DFT results

Within TM, tetragonal NiCu₂Zn (space group P4/mmm) is found to have a calculated energy band gap of 0.0 eV. Within PBEsol+SOC, tetragonal Y₂AgGa (space group P4/mmm) (with the lattice vectors of Y₂CuGa) is found to have a density of states within about 0.2 eV of the Fermi energy of 0.711 states/eV per atom and a Fermi velocity averaged over the Fermi surface of 3.349 10⁵ m/s. orthorhombic Fe₉Sn₂Si (space group Immm) was studied in MACE-MPA-0 (machine-learned potential), where its bulk modulus B equals 170 GPa. Within r²SCAN, trigonal V₂Mo₂SSe₇ (space group P3m1) is found to have a calculated energy band gap of 0.0 eV. trigonal Hf₃V₂CN₄ (space group P3m1) (with the lattice vectors of Nb₃V₂CN₄) was studied in GGA-PBEsol (remark: doubtful), where its maximum atom-resolved spin moment equals 0.126 μ_B. Within SCAN+rVV10, tetragonal AuAlSnS₄ (space group I4̄) is found to have an electron effective mass of 0.22 m_0. Within HSE, MgZn2O3 (space group P3m1) (+4.5% biaxial strain in the (0001) plane, other dimensions held) is found to have a calculated energy band gap of 2.7 eV. When MgZn2O3 (alloy, P63mc) is measured, the band gap is 3.99 eV (film, optical transmission). CdInGaSe2Te2 (space group C2) was studied in AM05, where its calculated energy band gap equals 1.0 eV. Within r2SCAN+rVV10, tetragonal SrHg₂In₂ (space group I4/mmm) is found to have a formation enthalpy of -0.4 eV/atom. rhombohedral NiCN₂ (space group R3̄m) was studied in r²SCAN, where its magnetic moment per atom equals 0.0 μ_B/atom. Within HSE06+BSE, monoclinic CsBeBrCl₂ (space group Cc) ([100] axis strained uniaxially by -1.2%) is found to have an electron–hole binding energy of the lowest direct excitonic state of 0.845 eV, an EX (lowest bright state) of 5.620 eV and a n_BSE(589 nm) of 1.779. CsRbKIrBr6 (space group F-43m) was studied in LAK, where its electron effective mass equals 0.66 m_0. Within r²SCAN, monoclinic Ba₄RhAsBrCl (space group P2/m) ([010] axis strained uniaxially by -1%) (remark: without LO-TO splitting) is found to have an ω_max(Γ) of 155 cm^-1. tetragonal ordered Zn₀.₄Mg₀.₆Te (space group I4̄m2) was studied in r²SCAN, where its formation enthalpy equals -0.8 eV/atom. Within GGA-PBEsol, cubic Y₃SnAs₄ (space group Pm3̄m) is found to have a density of states within about 0.4 eV of the Fermi energy of 0.271 states/eV per atom, a Hill shear modulus of 42.42 GPa, a Young's modulus (Voigt–Reuss–Hill average) of 107.8 GPa, a max. Γ phonon freq. (computed cell) of 201.4 cm^-1, an energy relative to the composition-weighted average of SnAs and YAs in their Fm3̄m forms of 81.99 meV per atom and a VRH Poisson's ratio of 0.271. Within GGA-PBEsol, cubic NbFe₄Au (space group F4̄3m) (with the lattice vectors of ZrFe₄Au) is found to have a density of states within about 0.2 eV of the Fermi energy of 0.707 states/eV per atom, a spin polarization near EF of -20.25 % and a maximum atom-resolved spin moment of 1.853 μ_B. Within r²SCAN, tetragonal PtAu₂Zn (space group P4/mmm) is found to have an in-plane ρ0 × λ (⊥ c) of 15.60 10⁻¹⁶ Ω m² and a ρ × λ parallel to the c axis of 34.80 10⁻¹⁶ Ω m². rhombohedral Ru₂CoAl₄ (space group R3̄m) was studied in MACE-MPA-0 (machine-learned potential), where its cell volume per atom equals 14 Å^3/atom. Within r²SCAN, monoclinic Cu₄Zr₂Se₅S (space group Cm) is found to have a calculated energy band gap of 0.5 eV. monoclinic Pb₂Sn₂TeS₂Se (space group Cm) was studied in r²SCAN (remark: doubtful), where its direction-averaged hole mass mh (harmonic mean) equals 0.114 m_0. Within HSE, monoclinic Ga₂Al₃BN₂As₄ (space group Cm) is found to have a formation enthalpy of -0.2 eV/atom. monoclinic V₂Al₃ (space group C2/m) ([001] axis strained uniaxially by +2%) was studied in r²SCAN, where its longest V bond length in the first coordination shell equals 2.763 Å and its average transverse strain equals -0.540 %. Within MACE-MPA-0 (machine-learned potential), cubic Ru₇Co (space group Fm3̄m) is found to have a bulk modulus B of 300 GPa. 1T-VS₂ (space group P3̄m1) ([112̄0] axis strained uniaxially by +1.2%) was studied in LDA (remark: doubtful), where its strain energy equals 1.374 meV per atom and its uniaxial normal stress (compression negative) equals 2.320 GPa. Ir2CdAl (space group P4/mmm) was studied in GGA-PBEsol, where its density of states within about 0.2 eV of the Fermi energy equals 0.348 states/eV per atom, its Fermi velocity averaged over the Fermi surface equals 6.914 10⁵ m/s, its Hill shear modulus equals 85.01 GPa, its Young's modulus (Voigt–Reuss–Hill average) equals 224.6 GPa, its single-crystal elastic constant C11 equals 317.8 GPa and its single-crystal elastic constant C12 equals 139.9 GPa. Within LDA, orthorhombic BaTl₂S₄ (space group Cccm) (remark: doubtful: it includes the strain energy of another functional's geometry) is found to have a formation enthalpy of -0.8 eV/atom. Within HSE, tetragonal VNi₂Si₃ (space group P4̄m2) is found to have a cell volume per atom of 13 Å^3/atom. Within r²SCAN, tetragonal CaCu₂SiS₄ (space group I4̄2m) ([100] axis strained uniaxially by -0.8%) is found to have a frequency of the lowest Γ-point optical mode (negative values denote imaginary frequencies) of 66.69 cm^-1, a ⟨ε∞⟩ of 6.128 and a long-wavelength index of refraction (isotropic average) of 2.475. Within r2SCAN+SOC, FrLiMgTeSe (space group C2221) is found to have a formation enthalpy of -1.4 eV/atom. orthorhombic WNi₂ (space group Immm) was studied in r2SCAN-L, where its calculated energy band gap equals 0.0 eV. tetragonal ordered MgS₀.₂Se₀.₈ (space group I4/mmm) (+1.5% (001) biaxial strain) was studied in CAM-B3LYP (remark: doubtful: the k-mesh, or the interpolation on it, may be too coarse), where its calculated energy band gap equals 6.0 eV. Ge3C5 (space group P1) was studied in GGA-PBEsol, where its ρ equals 4.997 g/cm^3, its ⟨dNN⟩ equals 1.629 Å, its cell parameter a equals 4.220 Å, its length of lattice vector b equals 4.549 Å, its c-axis lattice parameter equals 5.477 Å and its C-site bond length averaged over the 4 nearest neighbours equals 1.863 Å.